First-principles data

LDA run on Pb₂CdSnSe₄ (P2/m, No. 10) (remark: without LO-TO splitting) finished: highest-frequency Γ mode without LO–TO splitting = 151 cm⁻¹
PBEsol run on Ti₂NbC₂Si (P6̄m2, No. 187) (remark: without LO-TO splitting) finished: highest-frequency Γ mode without LO–TO splitting = 675 cm⁻¹
PBEsol run on CaY₂SnO (P4/mmm, No. 123) (remark: without LO-TO splitting) finished: highest-frequency Γ mode without LO–TO splitting = 384 cm⁻¹
PBEsol run on ordered Sn₀.₃Si₀.₇ (I4̄m2, No. 119), under an applied pressure of 1 GPa (remark: without LO-TO splitting) finished: highest-frequency Γ mode without LO–TO splitting = 469 cm⁻¹
PBEsol run on Ba2MgN6C6O6 (R-3) (remark: without LO-TO splitting) finished: highest-frequency Γ mode without LO–TO splitting = 1550 cm⁻¹
HSE06 run on rhombohedral potassium niobate (R3m, No. 160) (remark: without LO-TO splitting) finished: highest-frequency Γ mode without LO–TO splitting = 617 cm⁻¹; vs lab value: highest zone-centre phonon = 600 cm⁻¹ (A1(TO) frequency)
r²SCAN+D3(BJ) run on Sn₃TeSe₅ (R3, No. 146), lattice parameters set to Pt₃TeSe₅ values (remark: without LO-TO splitting) finished: highest-frequency Γ mode without LO–TO splitting = 247 cm⁻¹
PET-MAD-S 1.6 (machine-learned potential) run on ordered Cd₀.₆Zn₀.₄Te (I4̄m2, No. 119) (remark: without LO-TO splitting) finished: highest-frequency Γ mode without LO–TO splitting = 187 cm⁻¹
r²SCAN run on wurtzite CdO (P63mc), +3% biaxial strain in the (10-10) plane (remark: without LO-TO splitting) finished: highest-frequency Γ mode without LO–TO splitting = 445 cm⁻¹; vs lab value: unstrained CdO (rocksalt, Fm-3m): highest zone-centre phonon = 262 cm⁻¹ (infrared measurements)
PBEsol run on ordered GaP₀.₄As₀.₄Sb₀.₂ (R3m, No. 160), +1% (101̄0) biaxial strain, out-of-plane dimension fixed (remark: without LO-TO splitting) finished: highest-frequency Γ mode without LO–TO splitting = 349 cm⁻¹
r²SCAN run on ZnPt₂Si₂ (C2/m, No. 12) (remark: without LO-TO splitting) finished: highest-frequency Γ mode without LO–TO splitting = 434 cm⁻¹
HSE06 run on CdZn₂In₂O₆ (R3m, No. 160) (remark: without LO-TO splitting) finished: highest-frequency Γ mode without LO–TO splitting = 672 cm⁻¹
PBEsol run on Sc2InAlN4 (Cmmm) (remark: without LO-TO splitting) finished: highest-frequency Γ mode without LO–TO splitting = 656 cm⁻¹
PBEsol run on Sc₆AsPS₄ (C2/m, No. 12) (remark: without LO-TO splitting) finished: highest-frequency Γ mode without LO–TO splitting = 343 cm⁻¹
PET-OMat-S (machine-learned potential) run on TiNi₄Au (F4̄3m, No. 216) (remark: without LO-TO splitting) finished: highest-frequency Γ mode without LO–TO splitting = 399 cm⁻¹
PET-MAD-S 1.6 (machine-learned potential) run on Ca₂Zn₅O₇ (R3m, No. 160) (remark: without LO-TO splitting) finished: highest-frequency Γ mode without LO–TO splitting = 628 cm⁻¹
HSE06 run on TiVC2 (R3m) (remark: without LO-TO splitting) finished: highest-frequency Γ mode without LO–TO splitting = 728 cm⁻¹
r²SCAN run on V₃Mo₅ (P4/mmm, No. 123), under an applied pressure of 16 GPa (remark: without LO-TO splitting) finished: highest-frequency Γ mode without LO–TO splitting = 336 cm⁻¹
PBEsol run on InAl₂N₃ (P3m1, No. 156), under biaxial strain of +0.75% in the (101̄0) plane (remark: without LO-TO splitting) finished: highest-frequency Γ mode without LO–TO splitting = 806 cm⁻¹
PBEsol run on PdSb₂ (palladium diantimonide) (Pnnm, No. 58), uniaxial strain ∥ [010]: +1.2% (remark: without LO-TO splitting) finished: highest-frequency Γ mode without LO–TO splitting = 202 cm⁻¹
PET-OMAD-S (machine-learned potential) run on HgPbS2 (P-4m2), at 2 GPa (remark: without LO-TO splitting) finished: highest-frequency Γ mode without LO–TO splitting = 261 cm⁻¹
PBEsol run on Hf₂S (dihafnium sulfide) (P6₃/mmc, No. 194), under biaxial strain of +0.75% in the (0001) plane (remark: without LO-TO splitting) finished: highest-frequency Γ mode without LO–TO splitting = 324 cm⁻¹
r²SCAN run on HfGe2 (Cmcm), -2% uniaxial strain along [001] (remark: without LO-TO splitting) finished: highest-frequency Γ mode without LO–TO splitting = 248 cm⁻¹
PBEsol run on MgO₂ (magnesium peroxide) (Pa3̄, No. 205), under biaxial strain of -1.5% in the (001) plane (remark: without LO-TO splitting) finished: highest-frequency Γ mode without LO–TO splitting = 915 cm⁻¹